Calculated properties

At the PBE+D3(BJ) level, zirconium pentatelluride (ZrTe5) (Cmcm, no. 63) shows a V/N of 32.1 Å³ per atom.
At the PBE level, ordered NaTa0.5Nb0.5O3 (P4mm, no. 99) shows a V/N of 12.7 Å³ per atom.
At the SevenNet-l3i5+D3(BJ) (machine-learned potential) level, ordered Al0.5Ga0.5As (P3m1, no. 156) shows a V/N of 22.9 Å³ per atom.
At the PET-MAD-S 1.6 (machine-learned potential) level, Al3PAs2 (Cm) shows a V/N of 22.1 Å³ per atom.
According to PET-MAD-S 1.6 (machine-learned potential), PtPdMg2 (C2/m, no. 12) has a V/N of 16.1 Å³ per atom.
At the PBE level, cesium hexafluorostannate (Cs2SnF6) (P-3m1, no. 164) shows a V/N of 20.9 Å³ per atom.
According to r2SCAN, ordered W0.75Mo0.25Si2 (Cmmm, no. 65) has a V/N of 13.4 Å³ per atom.
At the PBEsol level, Al2InN3 (Cmc21, no. 36) shows a V/N of 12.0 Å³ per atom.
At the PBEsol level, molybdenum phosphide (MoP) (P-6m2, no. 187) shows a V/N of 14.1 Å³ per atom. Measurements on MoP (P-6m2) find a volume of 14.35 Å³/atom (diffraction).
According to PBE+D3(BJ), Bi3Se4 (R-3m) has a V/N of 28.3 Å³ per atom. In the lab, it shows a volume of 29.67 Å³/atom (diffraction).
At the PBEsol level, Pb3HfZrTiO9 (P3m1, no. 156) shows a V/N of 13.6 Å³ per atom.
At the PBE level, CaGaSi3 (Fmm2, no. 42) shows a V/N of 19.3 Å³ per atom.
According to PBE, ordered HfSn0.5Ge0.5Si2O8 (P-4m2, no. 115) has a V/N of 10.7 Å³ per atom.
According to PET-MAD-S 1.6 (machine-learned potential), ordered In0.5Ga0.5As0.5P0.5 (Pmn21, no. 31) has a V/N of 24.2 Å³ per atom.
According to GFN1-xTB (tight binding), cadmium gallate spinel has a V/N of 12.3 Å³ per atom.
According to MACE-MPA-0 (machine-learned potential), ordered TlInI0.75Cl0.25Br (I4mm, no. 107) has a V/N of 36.6 Å³ per atom.
At the PET-OMat-S+D3(BJ) (machine-learned potential) level, ordered Si2.5Ge0.5N4 (I-4, no. 82) shows a V/N of 9.9 Å³ per atom.
At the PBE level, ordered YSc0.5Al0.5N2 (Cm, no. 8) shows a V/N of 15.2 Å³ per atom.
At the PET-OMAD-S+D3(BJ) (machine-learned potential) level, 3R-copper indium oxide shows a V/N of 13.4 Å³ per atom. Measurements on it find a volume of 13.60 Å³/atom (diffraction).
According to SevenNet-0+D3(BJ) (machine-learned potential), SiCO4 (C2221, no. 20) has a V/N of 10.2 Å³ per atom.
At the r2SCAN level, ZnCd2Hg3Te6 (P1, no. 1) shows a V/N of 34.2 Å³ per atom.
At the rev-vdW-DF2 level, ordered In0.25Ga0.75Sb (P-43m, no. 215) shows a V/N of 31.8 Å³ per atom.
According to PBE, Ga2Sc2PN3 (I4/mmm, no. 139) has a V/N of 12.8 Å³ per atom.
At the PBEsol level, BaMoAs2O8 (C2/m) shows a V/N of 15.1 Å³ per atom.